DFT results

La2Ga2Ge in Cmcm was studied in DFT (r2SCAN), where its average volume per atom equals 25.0 Å³ per atom.

Within r2SCAN+U, Tl2PuCl6 in C2/m is found to have an average volume per atom of 31.0 Å³ per atom.

Li2PaCl6 in P42/mnm was studied in DFT (r2SCAN), where its average volume per atom equals 24.8 Å³ per atom.

Within DFT (r2SCAN), Cu3Au4Ga in Cmmm is found to have an average volume per atom of 15.9 Å³ per atom.

Within DFT (r2SCAN), Sc3Se3S in I4132 is found to have an average volume per atom of 22.0 Å³ per atom.

Within DFT (r2SCAN), KCoCrSe3 in P21/m is found to have an average volume per atom of 24.1 Å³ per atom.

Within r2SCAN+rVV10, C6H8MnN2O4S in Cmcm is found to have an average volume per atom of 9.0 Å³ per atom. In experiments on it, the volume is 9.43 Å³/atom (293 K, diffraction).

CsMnPuS3 in Cmcm was studied in r2SCAN+rVV10, where its average volume per atom equals 28.1 Å³ per atom.